At the r2SCAN level, CdMgBaTe3 (No. 63) shows a magnetization M of 0.00 μ_B/atom.
In experiments on ZnS (P63mc), the band gap is 3.83 eV (8H). At the HSE06 level, 8H-ZnS shows a theoretical minimum direct band gap of 3.39 eV.
According to r2SCAN+rVV10, KTiW3Si8N16 (P-6m2) has a mass per unit volume of 5.21 g/cm^3, an energy above the convex hull of competing phases of 26 meV/atom, a cohesive energy Ec of 6.25 eV/atom and an electronic DOS g(EF) of 0.14 per eV per atom.
According to r2SCAN, Ga3InZrHf9C6Sb (No. 156) has a mass per unit volume of 10.75 g/cm^3, an energy above the convex hull of competing phases of 50 meV/atom, a cohesive energy Ec of 6.67 eV/atom and an electronic DOS g(EF) of 0.26 per eV per atom.
In experiments on MgTa2O6 (P42/mnm), the optical gap is 4.28 eV (at an unstated temperature, from the absorption edge in transmission, on a single crystal). At the HSE06 level, MgTa2O6 (I41/amd) shows a theoretical minimum direct band gap of 4.36 eV, a mass per unit volume of 6.95 g/cm^3 and an energy above the convex hull of competing phases of 46 meV/atom.
Measurements on V2O5 (Pmmn) find a volume of 12.80 Å³/atom (292 K, diffraction). According to HSE06, ζ-V2O5 has a volume of 12.6 Å³/atom.
At the r2SCAN+rVV10 level, Rb4SrGd2ThO8 (C2/m) shows a magnetization M of 0.00 μ_B/atom.
According to vdW-DF-cx, GeSb4S7 (C2/m) has a volume of 23.4 Å³/atom.
According to HSEsol, Zn30OTe23S6 (No. 1) has a theoretical band gap of 1.41 eV.
According to r2SCAN, Ba4Al6O14 (No. 36) has a r2SCAN electronic dielectric constant of 2.69.
According to r2SCAN, Y2LiNaC2 (No. 139) has a formation energy from the elements of 0.03 eV/atom.
At the r2SCAN+rVV10 level, NaLaSe2 (R-3m) shows a G of 24 GPa and a Young's modulus (Y) of 59 GPa.